DFT results

When a triclinic Mg7SnSb8F40(1 -1 1) slab (space group P1) is calculated with r²SCAN, the specific surface energy is 0.38 J/m².
We ran r²SCAN on trigonal BaMg5As4 (space group P-3m1) and found that its heat of formation is -0.95 eV/atom.
We ran r²SCAN on monoclinic BaIr2Sb2 (space group P21/m) and found that its density is 10.93 g cm⁻³, its energy relative to competing phases is 50 meV per atom, its crystal binding energy relative to isolated atoms is 4.85 eV/atom and its electronic density of states at the Fermi level N(EF) is 0.50 per eV per atom.
We ran PBEsol on a dilute Cr dopant in orthorhombic TaNb3C4 (space group Cmmm) and found that its dissolution energy of chromium is 0.72 eV, its Cr dissolution enthalpy under solute-saturated conditions is 1.07 eV and its relaxation volume of the Cr solute is -3.9 Å3.
When TaSi (space group Fm-3m) is calculated with r²SCAN, the density is 10.30 g cm⁻³, the crystal binding energy relative to isolated atoms is 6.36 eV/atom and the electronic density of states at the Fermi level N(EF) is 0.532 per eV per atom.
We ran HSE06+D3 on cubic Zn4TeS3 (space group P-43m) and found that its magnetic moment per atom is 0.00 Bohr magnetons per atom.
We ran r²SCAN on tetragonal CdIn2GeN4 (space group I-42m) and found that its clamped-ion permittivity ε∞ computed with the r2SCAN functional is 7.60.
We ran r²SCAN on KZnP (space group P63/mmc) and found that its average volume per atom is 24.1 Å³/atom. Experimentally, it has a volume of 24.48 Å³/atom (diffraction).
We ran the study of a defect (r²SCAN+rVV10, against HSE06's band edges) on interstitial Zn in Mg3HgTe4 (space group P-43m) and found that its defect formation energy at mid-gap under the most favorable growth conditions is 1.09 eV and its interstitial formation energy at mid-gap (elemental reference) is 0.34 eV.
When hexagonal Zr2Co3Ga (space group P63/mmc) is calculated with r²SCAN, the site magnetic moment (max.) is 1.57 Bohr magnetons, the net magnetization is 0.00 T, the absolute DOS spin polarization at EF is 0.00 % and the energy advantage of parallel spin alignment over the best alternative arrangement is -17 meV per magnetic atom.
We ran r²SCAN+U on Cu4Mo5O17 (space group P-1) and found that its density is 5.34 g cm⁻³ and its energy relative to competing phases is 23 meV per atom.
When hexagonal Hf2BBi (space group P63/mmc) (rich: Bi) is calculated with r²SCAN, the surface formation energy of the most favourable termination of the easiest face at the Bi-rich extreme is 0.15 J/m² and the work function of the most stable termination of the lowest-energy surface in the Bi-rich limit is 4.67 eV.
When Ge2Te3 (space group P-31m) is calculated with HSE06, the calculated E_gap is 1.05 eV.
When monoclinic Sr2ErBiO6 (space group P21/c) is calculated with HSE06, the average volume per atom is 14.6 Å³/atom.
We ran HSE06 on LaNb3O9 (space group Cmcm) and found that its calculated smallest direct gap is 4.01 eV.
When monoclinic NaCaLaRuO6 (space group Pc) is calculated with r²SCAN, the magnetic moment per atom is 0.20 Bohr magnetons per atom.
When rhombohedral Y4CuS3 (space group R-3m) is calculated with r²SCAN, the heat of formation is -1.74 eV/atom.
When orthorhombic ZnPdP2O7 (space group Imma) is calculated with r²SCAN, the average volume per atom is 11.0 Å³/atom.
We ran r²SCAN on monoclinic Co2PS3 (space group P21) and found that its modulus of rigidity is 96 GPa and its E-modulus is 232 GPa.
We ran r²SCAN on an orthorhombic Ca2Pd3(0 1 1) slab (space group Immm) and found that its specific surface energy is 1.00 J/m².
We ran r²SCAN on a tetragonal ScB4(2 2 1) slab (space group P4/mbm) and found that its work function is 4.16 eV.
When a cubic ScCu4Ag(2 1 1) slab (space group F-43m) is calculated with r²SCAN, the specific surface energy is 1.67 J/m².
We ran the study of a defect (r²SCAN, against HSE06's band edges) on a Bi-for-Hf substitution in monoclinic HfZrO4 (space group P21/c) and found that its defect formation energy at mid-gap under the most favorable growth conditions is 0.50 eV.
When orthorhombic TiV2C2 (space group Immm) is calculated with r²SCAN, the modulus of rigidity is 149 GPa and the E-modulus is 363 GPa.